Simulation summary

| Formula | Space group | System | Method | Remark | Result | experiment |
|---|---|---|---|---|---|---|
| MoCo | Pm-3m | - | PET-OMat-S (machine-learned potential) | - | structural energy difference relative to the P4/mmm form 131.4 meV/atom | - |
| gallium indium oxide GaInO3 | R3c, no. 161 | - | DFT (PBEsol) | - | lowest zone-center optical phonon frequency (negative if imaginary) 133.7 1/cm; average electronic part of the relative permittivity 4.784; direction-averaged n(0) 2.187 | - |
| rock-salt GeSe | Fm-3m, no. 225 | - | revPBE | - | atomic volume 23.3 Å^3/atom | GeSe (Pnma): volume = 22.57 Å³/atom (diffraction) |
| HfSiO4 | P312, no. 149 | - | DFT (PBE) | - | atomic volume 23.1 Å^3/atom | HfSiO4 (I41/amd): volume = 10.73 Å³/atom (diffraction) |
| intermetallic TaNb2W3 | C2/m, no. 12 | - | DFT (PBEsol) | - | atomic volume 16.5 Å^3/atom | - |
| magnesium hydride MgH2 | Imma, no. 74 | Imma symmetry before relaxation | DFT (PBE) | - | atomic volume 17.1 Å^3/atom | MgH2 (P42/mnm): volume = 10.27 Å³/atom (diffraction) |
| Ag3CuCl2Br2 | R-3m, no. 166 | pressurized to 1 GPa | GFN1-xTB (tight binding) | - | atomic volume 21.5 Å^3/atom | - |
| Y2ScInN4 | R3m | +1% biaxial strain in the (11-20) plane | PET-OMat-S (machine-learned potential) | - | atomic volume 13.7 Å^3/atom | - |
| γ-TiCu | P4/nmm | - | DFT (r2SCAN) | - | mean density of states in a window of roughly ±0.2 eV centred on EF 0.570 states/eV per atom; Fermi-surface average of vF 3.831 10⁵ m/s | - |
| Al2PAs | R3m, no. 160 | under biaxial strain of -1.2% in the (0001) plane | PET-MAD-S 1.6 (machine-learned potential) | - | strain energy 3.435 meV/atom; mean in-plane normal stress in the tension-positive convention -2.119 GPa | - |
| fluorite-type CoSi2 | Fm-3m | - | DFT (r2SCAN) | doubtful: it includes the strain energy of another functional's geometry | structural energy difference relative to the Cmce form -62.55 meV/atom | - |
| tungsten titanium molybdenum selenide W2TiMoSe8 | Pmm2, no. 25 | pressurized to 1 GPa | rev-vdW-DF2 | - | atomic volume 20.8 Å^3/atom | - |
| indium gallium aluminum nitride InGa3Al2N6 | Cm, no. 8 | - | DFT (r2SCAN) | - | atomic volume 11.7 Å^3/atom | - |
| Nb2ZrSiO8 | Pmm2, no. 25 | - | DFT (PBEsol) | - | E_form -2.58 eV atom⁻¹ | - |
| hafnium sulfide HfS3 | - | 2D slab, biaxial in-plane strain ε = +1.6% | DFT (PBEsol) | - | E_vac − E_CBM 4.87 eV | - |
| HGaO2 | Pmn21, no. 31 | at the lattice parameters of HInO2 | GW (G0W0@PBE) | - | calculated energy band gap 2.82 eV | HGaO2 (Pnma): band gap = 4.9 eV (nanostructure, UV-vis absorption) |
| HfSSe | C2/m, no. 12 | pressurized to 4.5 GPa | PBE+D3(BJ) | - | lattice constant a 12.84 Å; b 3.580 Å; lattice constant c 6.192 Å; density 7.658 g cm⁻³; mean nearest-neighbour distance 2.553 Å; shortest bond length from Hf to its first coordination sphere 2.515 Å | - |
| Mn2AlB2 MAB phase | - | +2.4% uniaxial strain parallel to [100] | DFT (PBE) | - | lattice constant a 2.963 Å; b 10.96 Å; lattice constant c 2.821 Å; density 5.748 g cm⁻³; mean nearest-neighbour distance 2.018 Å; shortest bond length from B to its first coordination sphere 1.759 Å | Mn2AlB2 (orthorhombic Fe2AlB2-type MAB phase, Cmmm): a = 2.919, b = 11.06, c = 2.901 Å (ceramic, XRD Rietveld refinement, on the paper's own axes) |
| intermetallic NbWAl10 | P312, no. 149 | under biaxial strain of +0.75% in the (0001) plane | MACE-MPA-0 (machine-learned potential) | - | atomic volume 15.6 Å^3/atom | - |
| B2 CoAl | Pm-3m | +1% biaxial strain in the (001) plane | DFT (PBE) | - | density 6.082 g cm⁻³; mean nearest-neighbour distance 2.479 Å; shortest bond length from Co to its first coordination sphere 2.479 Å; d_max from Co to its first coordination shell 2.479 Å; strain along the (001) plane normal -0.767 % | unstrained CoAl (cubic, Pm-3m): density = 6.04 g/cm³ (theoretical density) |
| ruthenium oxide RuO2 | P42/mnm, no. 136 | - | GFN1-xTB (tight binding) | - | atomic volume 10.6 Å^3/atom | volume = 10.45 Å³/atom (diffraction) |
| tin scandium telluride SnSc2Te4 | - | 2D slab | hybrid DFT (HSE06) | - | calculated lowest direct band-gap energy E_dir 1.481 eV | - |
| Hg6S2Se3Te | P3m1 | - | Stillinger-Weber (force field) | without LO-TO splitting | highest phonon wavenumber at q = 0 (without LO–TO splitting) 334 1/cm | - |
| sodium zinc oxide Na2Zn2O3 | P21/c, no. 14 | under biaxial strain of -1.2% in the (100) plane | DFT (r2SCAN) | - | d_max from Zn to its first coordination shell 2.033 Å | - |